Simulation summary

## ordered InP0.5Sb0.5 in P-4m2
r²SCAN results
volume: 30.0 A^3/atom

## Li2IrO3 in C2/m
GGA-PBEsol results
⟨d_NN⟩ (Ir site, 3-fold coordination): 1.801 Å

## ordered Si0.5Ge0.3Sn0.2 in R3m
PET-OMAD-S (machine-learned potential) results
lowest zone-center optical phonon frequency (negative if imaginary): 31.43 cm^-1

## rock-salt LaAs in Fm-3m, -0.5% biaxial strain in the (110) plane
GGA-PBE results
volume: 29.5 A^3/atom
experiment: unstrained LaAs (Fm-3m): volume 28.72 Å³/atom (diffraction)

## Ru2CoSn in P4/mmm
GGA-PBEsol results
net spin moment: 0.72 μB/atom

## CuPt-ordered Ga0.5Al0.5As in R3m, -3% uniaxial strain along [0001]
GGA-PBEsol results
unit-cell parameter a: 4.049 Å
cell length c: 19.11 Å
density ρ: 4.527 g/cm³
mean nearest-neighbour distance: 2.429 Å
d_min(Al–first shell): 2.424 Å
largest Al–ligand distance in the first coordination shell: 2.452 Å

## HfPtP2Cl2 in P2/m
r²SCAN results
calculated energy band gap: 0.00 eV

## příbramite (CuSbSe2)
GGA-PBE results
unit-cell parameter a: 6.465 Å
cell parameter along the b axis: 4.046 Å
cell length c: 15.03 Å
density ρ: 5.800 g/cm³
mean nearest-neighbour distance: 2.478 Å
d_min(Cu–first shell): 2.416 Å

## Pb2CGe in P-4m2
PET-OMat-S (machine-learned potential) results
remark: without LO-TO splitting
highest phonon wavenumber at q = 0 (without LO–TO splitting): 413 cm^-1

## SrLa3VO8 in Cmcm
PBE+U results
largest local magnetic moment (spin contribution): 0.000 Bohr magnetons

## Ti4S3Se3Te2 in Pm, on the lattice of Mo4S3Se3Te2
LAK results
remark: doubtful
average DOS within approximately ±0.4 eV of the Fermi level: 0.533 states/eV per atom

## cubic perovskite SrTiO3, started as Pmmm
GGA-PBEsol results
relative total energy (Pm-3m phase taken as zero): -0.04 meV/atom
Poisson's ratio (Voigt–Reuss–Hill average): 0.238
isotropic aggregate V_P: 8.140 km s⁻¹
polycrystalline shear wave velocity: 4.773 km s⁻¹
θ_D from the mean sound velocity: 691.4 K
experiment: Poisson's ratio 0.236, longitudinal speed of sound 8.03 km/s (perovskite, isotropic aggregate value), transverse speed of sound 4.778 km/s (perovskite, cubic, 298 K, Hill average of single-crystal constants, ultrasonic pulse), Debye temperature 490 K

## TiNb3Co8 in P-4m2, -0.5% biaxial strain in the (001) plane
MACE-MPA-0 (machine-learned potential) results
strain energy per atom: 0.510 meV/atom
average of the two in-plane principal stresses (tension taken as positive): -1.300 GPa

## wurtzite AlAs in P63mc, +2% biaxial strain in the (0001) plane
GFN1-xTB (tight binding) results
volume: 22.3 A^3/atom
experiment: unstrained AlAs (F-43m): volume 22.67 Å³/atom (diffraction)

## ordered InP0.5As0.5 in P-4m2
r2SCAN+D3(BJ) results
volume: 26.7 A^3/atom

## ordered LiTa0.5Nb0.5O3 in R-3, -1.2% uniaxial strain along [0001]
rSCAN results
calculated energy band gap: 3.31 eV

## Ba2TaSnO6 in P4/mmm
SevenNet-l3i5 (machine-learned potential) results
remark: without LO-TO splitting
highest phonon wavenumber at q = 0 (without LO–TO splitting): 637 cm^-1

## W2CoCu in P4/mmm
SevenNet-0 (machine-learned potential) results
single-crystal elastic constant C11: 407.7 GPa
single-crystal elastic constant C12: 158.2 GPa
single-crystal elastic constant C13: 193.7 GPa
single-crystal elastic constant C33: 564.2 GPa
single-crystal elastic constant C44: 83.28 GPa

## PbTi2SnO6 in P4/mmm, at 4.5 GPa
GGA-PBEsol results
remark: doubtful
effective mass of electrons: 0.63 m_e

## Ba2OsAlSe6 in Fm-3m
r²SCAN results
average DOS within approximately ±0.2 eV of the Fermi level: 0.989 states/eV per atom
isotropic shear modulus μ (Hill approximation): 23.84 GPa
E_Hill: 63.90 GPa
single-crystal elastic constant C11: 98.19 GPa
single-crystal elastic constant C12: 50.68 GPa
single-crystal elastic constant C44: 23.90 GPa

## AlNbO4 in P-4m2
HSE03 results
calculated E_g^dir: 3.432 eV

## GaGeSbTe4 in I-4m2
MACE-MPA-0 (machine-learned potential) results
formation energy per atom: -0.08 eV per atom

## ordered Zr0.5Ti0.5Cl3 in P-31m
optB88-vdW results
volume: 24.9 A^3/atom

## CoPd in R-3m
LAK results
net spin moment: 1.10 μB/atom
experiment: CoPd (phase not stated): saturation moment per atom 1.16 μB